Computed values

According to PBEsol, Nb2Cr2CN (P4mm) (uniaxial [100] strain of -1.5%) has an electronic density of states near the Fermi level (within about 0.2 eV) of 0.410 states/eV per atom, an E(ε) − E(0) of 3.433 meV per atom and an applied uniaxial stress (σ > 0 for tension) of -6.646 GPa. At the rigid-ion Morse (force field) level, cuprite Cu2O (biaxially strained by +2.4% in the (111) plane) (remark: without LO-TO splitting) shows a highest phonon wavenumber at q = 0 (without LO–TO splitting) of 676 cm^-1. Measurements on unstrained Cu2O (cuprite, Pn-3m) find a highest zone-centre phonon of 605 cm⁻¹ (single crystal, infrared reflectance with Kramers-Kronig transformation).